Calculated properties

Crystal & Symmetry & Case & Theory & Remark & Result & experimental value \\
\hline
monoclinic Fe$_3$Ni intermetallic & P2/m & +1% strain applied along the [100] axis & DFT (PBEsol) & - & unit cell dimension a 2.447 angstrom; cell parameter along the b axis 3.964 angstrom; c-axis lattice parameter 4.638 angstrom; density 8.479 g/cc; ⟨d$_{NN}$⟩ 2.416 angstrom; minimum first-shell distance around Ni 2.426 angstrom & - \\
trigonal V$_2$Sn$_2$S$_3$Se$_5$ & P3m1 & FM & rev-vdW-DF2 & - & unit cell dimension a 3.605 angstrom; c-axis lattice parameter 23.45 angstrom; density 5.226 g/cc; ⟨d$_{NN}$⟩ 2.562 angstrom & - \\
rhombohedral magnesium indium manganese sulfide (Mg$_2$In$_3$MnS$_8$) & R$\bar{3}$m & - & HLE17 & - & near-Fermi-level density of states (DOS, window half-width ≈ 0.4 eV) 0.165 states/eV per atom; spin polarisation near the Fermi level 94.30 %; largest local spin magnetic moment μ$_{spin}$ 4.235 Bohr magnetons & - \\
tetragonal Au$_2$CdZn intermetallic & P4/mmm & initialized in the P4/mmm phase & DFT (PBEsol) & - & E$_f$ -0.23 eV atom⁻¹ & - \\
LaYSc2O6 & P4/mmm & - & mBEEF & - & E$_f$ -3.48 eV atom⁻¹ & - \\
hexagonal PtMo$_2$Se$_2$Te$_4$ & P$\bar{6}$m2 & +2% biaxial (0001) strain at constant perpendicular cell length & hybrid DFT (HSE06) & - & near-Fermi-level density of states (DOS, window half-width ≈ 0.2 eV) 0.235 states/eV per atom & - \\
hexagonal niobium iron arsenide (NbFeAs) & P$\bar{6}$2m & - & DFT (PBEsol) & not the ground state & near-Fermi-level density of states (DOS, window half-width ≈ 0.2 eV) 0.835 states/eV per atom; spin polarisation near the Fermi level 18.60 %; Voigt–Reuss–Hill shear modulus 95.69 GPa; Young's modulus (Voigt–Reuss–Hill average) 252.1 GPa; elastic constant C$_{11}$ 350.2 GPa; elastic constant C$_{12}$ 154.4 GPa & - \\
U3Si & I4/mcm & - & r2SCAN+rVV10 & - & near-Fermi-level density of states (DOS, window half-width ≈ 0.2 eV) 1.813 states/eV per atom & - \\
cubic LiTaIrAl intermetallic & F$\bar{4}$3m & - & optB86b-vdW & - & elastic constant C$_{44}$ 140.6 GPa; polycrystalline Poisson's ratio ν (Hill average) 0.268; polycrystalline longitudinal sound velocity 5.234 km/s; polycrystalline transverse sound velocity 2.947 km/s; Debye temperature from elastic wave velocities 400.6 K & - \\
trigonal Ga$_4$B$_2$P$_5$Sb & P3m1 & - & DFT (PBEsol) & - & E$_f$ -0.07 eV atom⁻¹ & - \\
hexagonal barium aluminum oxide (BaAl$_2$O$_4$) & P6$_3$22 & under biaxial strain of -2.4% in the (0001) plane & DFT (PBEsol) & - & calculated min. direct gap 4.280 eV & BaAl2O4 (P63): optical gap = 6.5 eV (roughly, at 10 K, by ultraviolet excitation spectroscopy, on a powder) \\
HfSiC2 & P63mc & - & DFT (PBEsol) & doubtful & static k value 16.8 & - \\